Computed values

At the DFT-PBEsol level, rubidium dichloroiodide in P6_3/mmc shows a conduction-band effective mass of 0.96 m₀.
At the DFT-r2SCAN level, cesium orthoborate in P6_3/m shows a formation energy of -2.05 eV per atom.
According to DFT-r2SCAN, Hf3TiO8 in C2/m (-2.4% (001) biaxial strain) (remark: without LO-TO splitting) has a top zone-centre optical mode of 820 cm^-1.
Experiment gives unstrained Ca2V2O7 (P-1) a band gap of 2.67 eV (powder, UV-visible absorption edge). According to DFT (LDA), calcium pyrovanadate in P-1 (+1% (001) biaxial strain) has a calculated band-gap energy of 2.74 eV.
At the HSEsol level, Nb3As in Pm-3n shows a lowest optical phonon frequency at Γ (imaginary shown as negative) of 120.4 cm^-1.
According to TM, L12 TiAl3 in Pm-3m has a volume per atom of 15.3 Å^3/atom.
At the DFT (LDA) level, Cu5ZnSe in P4/mmm (in the Ni5ZnSe lattice) shows a DOS within ~0.2 eV of E_F of 0.274 states/eV per atom.
According to DFT-r2SCAN, Na3HF2 in Immm (-1.6% uniaxial strain parallel to [001]) has a volume per atom of 12.4 Å^3/atom.